1. NiSbO2 (space group C2221), +2% uniaxial strain along [100]: DFT-PBEsol net spin moment 0.26 μB/atom
2. ordered La2Si0.5Ge0.5S (space group I-4m2): DFT-PBEsol elastic stiffness coefficient c44 24.20 GPa, polycrystalline Poisson's ratio ν (Hill average) 0.267, speed of sound (longitudinal, polycrystalline) 4.680 km/s, S-wave velocity of the polycrystalline material 2.639 km/s, θD^el 291.8 K
3. AuCu (space group Pmmn): DFT (LDA) theoretical electronic band gap 0.00 eV
4. La2AlSi (space group Pmc21): DFT-PBEsol wavenumber of the lowest-lying optical phonon at the Brillouin zone centre (negative if imaginary) 63.39 1/cm, dimensionless electron–phonon coupling λel-ph 0.509, electronic mean free path ℓ at 300 K 2.301 nm
5. LiLa2NbO6 (space group R3): TASK harmonic mean of the directional hole effective masses 1.528 m_e
6. TaPd6Zn (space group P4/mmm): DFT (r2SCAN) lattice parameter along the a axis 3.923 Å, c lattice constant 7.734 Å, density 12.34 g/cc, average nearest-neighbour interatomic distance 2.746 Å
7. CaCd3Ru2Zn6 (space group R3m): DFT (r2SCAN) E_f -0.13 eV/atom
8. platinum monoboride (PtB) (space group P-3m1): TM volume 11.3 Å³/atom [experimental value: PtB (P63/mmc): volume 9.91 Å³/atom (diffraction)]